Task: estimate the MACE-MPA-0+D3(BJ) (machine-learned potential) result for neutral antisite Al on the As sublattice (AlAs) (site 1 of 2) in tetragonal ordered In0.4Al0.6As0.8Sb0.2 [#119] (30-atom cell, from the pure elements).
Answer: E_form 2.05 eV

Task: estimate the DFT (PBEsol) result for monoclinic Pt4Cu3Al [#12] (remark: doubtful: it relaxed to a cell whose proportions differ from the given one's by over 8%; without LO-TO splitting).
Answer: ω_max(Γ) 314 cm^-1

Q: What does HSE06 hybrid DFT give for hexagonal Ti4AlSiC2 [#187]?
A: The N(E) within ~0.2 eV of E_F is 0.293 states/eV per atom.

As measured, BaBi2O6 (P-31m) has an optical gap of 2.6 eV (diffuse reflectance).
Task: estimate the HSE06 hybrid DFT result for trigonal BaBi2O6 [#162].
Answer: calculated bandgap energy 2.76 eV

Task: estimate the PET-OMAD-S (machine-learned potential) result for a Te dopant on a Se site (TeSe) (site 2 of 3) in monoclinic SnPSe3 [#14] (1 in 24).
Answer: ΔE_sub 0.36 eV

Task: estimate the HSE12s result for a (100)-oriented tetragonal ScRuNiSi2 surface [#119] (5.8 Å film).
Answer: calculated bandgap energy 0.00 eV

Q: What does DFT (PBEsol) give for a S dopant on an As site (SAs) in orthorhombic Sr2CaNAs [#74] (1 in 6)?
A: The ΔE_sub is -0.41 eV.

In the lab, SnO2 (rutile, P42/mnm) shows an ionisation energy of 8.5 eV.
Q: What does PBEsol+D3 give for the (001) facet of orthorhombic SnO2 (tin(IV) oxide) [#62] (16.9 Å film)?
A: The valence band maximum below the vacuum level is 8.08 eV.